Computed values

According to DFT-r2SCAN, Nb4ZnIn2C2 (R3m, #160) has an atomic volume of 16 A^3/atom.
According to DFT-r2SCAN, Ba3PbO (Imma) has an atomic volume of 33 A^3/atom. In experiments on Ba3PbO (Pm-3m), the volume is 32.54 Å³/atom (diffraction).
According to DFT-r2SCAN, Hf4Os5Si (P4/mmm) has an atomic volume of 16 A^3/atom.
According to DFT-r2SCAN, HfSb (P213) has an atomic volume of 22 A^3/atom.
According to DFT-r2SCAN, CsNi12CuZn9Sb2 (P4/mmm, #123) has an atomic volume of 14 A^3/atom.
According to DFT-r2SCAN, AgPd7O12 (P2/m, #10) has an atomic volume of 11 A^3/atom.
At the DFT-PBEsol level, Tl2HgCdInTa3O14 (C2/c, #15) shows an atomic volume of 13 A^3/atom.
According to DFT-r2SCAN, Ca3TiO5 (P4/mmm) has an atomic volume of 13 A^3/atom.